Computed values

CmPt2 in Fd-3m, (100) surface, ending in Cm over 2 Pt by r2SCAN → work function 3.2 eV
palladium monotelluride in #160, (10-10) surface, terminated by Te (out of 3 Te) over 2 Pd by r2SCAN → work function 4.9 eV
Y₅Sb₃ (yttrium antimonide) in #193, (10-10) surface, terminated by Sb over Y by r2SCAN+rVV10 → work function 3.9 eV
MoTe2 in Pmn21, (001) surface, ending in Te over Te and Mo by r2SCAN+rVV10 → work function 4.8 eV [observed: MoTe2 (2H, P63/mmc): work function = 4.8 eV ((001) face, 300 K, photoelectron spectroscopy)]